{"compound": "CeO2 (cerium(IV) oxide)", "space_group": "I41/amd, no. 141", "system": "(001) surface, 5.9 Å thick", "lab value": "CeO2 (Fm-3m): mean surface energy 1.16 J/m² (surface enthalpy, anhydrous surface, averaged over facets, calorimetry on nanoparticles)", "method": "DFT-PBEsol", "remark": "doubtful: it includes the strain energy of another functional's geometry", "surface energy [J/m2]": 0.84}
{"compound": "ReCoP (010)", "space_group": "Pnma, no. 62", "system": "7.6 Å thick", "method": "WC", "work function [eV]": 5.15}
{"compound": "ordered Sn0.2Si0.8C", "space_group": "P3m1, no. 156", "system": "N_C (site 1 of 5), 1 of 20 replaced", "method": "DFT-PBEsol", "remark": "doubtful", "substitution energy [eV]": -0.20}
{"compound": "Cu2Al3 (0001)", "space_group": "P-3m1, no. 164", "system": "5.1 Å thick", "method": "revPBE", "work function [eV]": 4.26}
{"compound": "ordered HfS0.5SeTe0.5", "space_group": "P3m1, no. 156", "system": "neutral Hf_i, 24-atom host supercell", "method": "DFT (LDA)", "density of states within about 0.4 eV of the Fermi level [states/eV per atom]": 0.335}
{"compound": "K2ZnCdO3", "space_group": "P21, no. 4", "method": "PBE+D3(BJ)", "mean electron effective mass [m_e]": 0.23}
{"compound": "wurtzite Si0.5Ge0.5 (10-10)", "space_group": "P63mc, no. 186", "system": "H-capped slab of thickness 10.1 Å", "method": "DFT-PBEsol", "electron affinity [eV]": 3.63}
{"compound": "B2Te5", "space_group": "I4/m", "system": "Zn substituting for B, 1 in 8", "method": "DFT-PBE", "lattice constant a [Å]": 7.924, "lattice constant c [Å]": 6.298, "mean distance from the doped site to its 4 nearest neighbours [Å]": 2.626, "change in volume per atom [%]": 0.560}
{"compound": "HfTaSi (010)", "space_group": "Amm2, no. 38", "system": "3.5 Å thick", "method": "PET-MAD-S 1.6 (machine-learned potential)", "surface energy [J/m2]": 2.11}
{"compound": "Pt3Pd2 (001)", "space_group": "C2/m, no. 12", "system": "13.1 Å thick", "method": "WC", "remark": "doubtful: it includes the strain energy of another functional's geometry", "surface energy [J/m2]": 2.13}
{"compound": "zinc-blende tin carbide", "method": "DFT-PBE", "lattice constant a [Å]": 5.079, "density [g/cm³]": 6.628, "mean distance to the nearest neighbour [Å]": 2.199, "mean distance from C to its 4 nearest neighbours [Å]": 2.199}
{"compound": "orthorhombic lithium superoxide (001)", "system": "3.9 Å thick", "method": "DFT-PBE", "density of states within about 0.2 eV of the Fermi level [states/eV per atom]": 0.591}
{"compound": "ScAlAs2 (11-20)", "space_group": "R-3m, no. 166", "system": "7.6 Å thick", "method": "optB86b-vdW", "electron affinity [eV]": 4.30}
{"compound": "CuAl3", "space_group": "Pm-3m", "system": "(111) surface, 9.0 Å film", "method": "WC", "density of states within about 0.2 eV of the Fermi level [states/eV per atom]": 0.376}
{"compound": "Pd (palladium)", "space_group": "Fm-3m, no. 225", "system": "neutral O_i, 27-atom host supercell", "method": "PW91", "remark": "doubtful", "density of states within about 0.4 eV of the Fermi level [states/eV per atom]": 1.527}
{"compound": "WMo2", "space_group": "P-3m1", "system": "Zr substituting for W, 16.7% Zr", "method": "DFT-PBEsol", "density of states within about 0.4 eV of the Fermi level [states/eV per atom]": 0.531}
{"compound": "rock-salt magnesia", "system": "neutral H_i, 32-atom host supercell", "method": "hybrid DFT (HSE06)", "calculated gap between filled and empty levels [eV]": 2.797, "net spin moment of the cell [μB]": 1, "largest spin moment on one atom [μB]": 0.308}
{"compound": "Ga6Se3Te2S", "system": "sheet", "method": "DFT-PBEsol", "remark": "doubtful", "ionization energy [eV]": 5.81}
{"compound": "rutile stannic oxide (100)", "space_group": "P42/mnm, no. 136", "system": "7.2 Å thick", "lab value": "SnO2 (P42/mnm): electron affinity 4.8 eV", "method": "HSE06@PBE", "electron affinity [eV]": 6.21}
{"compound": "ordered Ga0.4Al0.6As (11-20)", "space_group": "Cm, no. 8", "system": "6.0 Å thick", "method": "DFT (LDA)", "calculated smallest direct gap [eV]": 0.463}
{"compound": "Ti2GaC MAX phase", "method": "DFT-PBEsol", "density of states within about 0.4 eV of the Fermi level [states/eV per atom]": 0.382}
{"compound": "Na6SbBi", "space_group": "P-6m2, no. 187", "system": "neutral Na_i, 24-atom supercell, referenced to the pure elements", "method": "PBE+D4", "remark": "doubtful: it includes the strain energy of another functional's geometry", "formation energy [eV]": 0.52}
{"compound": "Bi2Te2Se", "space_group": "R-3m, no. 166", "method": "DFT (LDA)", "volume [Å³/atom]": 30.6}
{"compound": "B19 WIr (001)", "space_group": "Pmma, no. 51", "system": "14.6 Å thick", "method": "DFT-PBE", "surface energy [J/m2]": 2.48}
{"compound": "SnPtS2Se2", "space_group": "P2/m, no. 10", "system": "2D slab, number of layers: 2", "method": "PBE+D3(BJ)", "ionization energy [eV]": 5.61}
{"compound": "SnSi5C6", "space_group": "P3m1, no. 156", "system": "N_C (site 6 of 6), 1 of 24 replaced", "method": "DFT (LDA)", "remark": "doubtful", "net spin moment of the cell [μB]": 0.000, "largest spin moment on one atom [μB]": 0.000}
{"compound": "ZrN (zirconium mononitride)", "space_group": "P63/mmc, no. 194", "system": "neutral V_N, 36-atom host supercell", "method": "DFT-PBE", "density of states within about 0.4 eV of the Fermi level [states/eV per atom]": 0.295}
{"compound": "ordered Mg0.5Cd0.25Zn0.25O", "space_group": "P4mm, no. 99", "method": "DFT-PBEsol", "mean electron effective mass [m_e]": 0.24}
{"compound": "WS2", "space_group": "P63/mmc", "system": "sheet, 2 layers", "lab value": "WS2 (R3m): ionisation energy 5.74 eV (film, 1 layer)", "method": "optB88-vdW", "ionization energy [eV]": 5.57}
{"compound": "Cd5ZnS3Se3", "space_group": "P3m1", "method": "DFT (r2SCAN)", "lattice constant a [Å]": 4.185, "lattice constant c [Å]": 20.60}
{"compound": "InAl2N3", "space_group": "Cmc21, no. 36", "system": "Ge_In, 1 of 6 replaced", "method": "DFT (LDA)", "calculated widest gap near the Fermi level [eV]": 2.227, "calculated gap between filled and empty levels [eV]": 0.000}
{"compound": "ordered Rb1.5K0.5HgO2", "space_group": "Amm2, no. 38", "method": "MACE-MPA-0 (machine-learned potential)", "bulk modulus [GPa]": 29}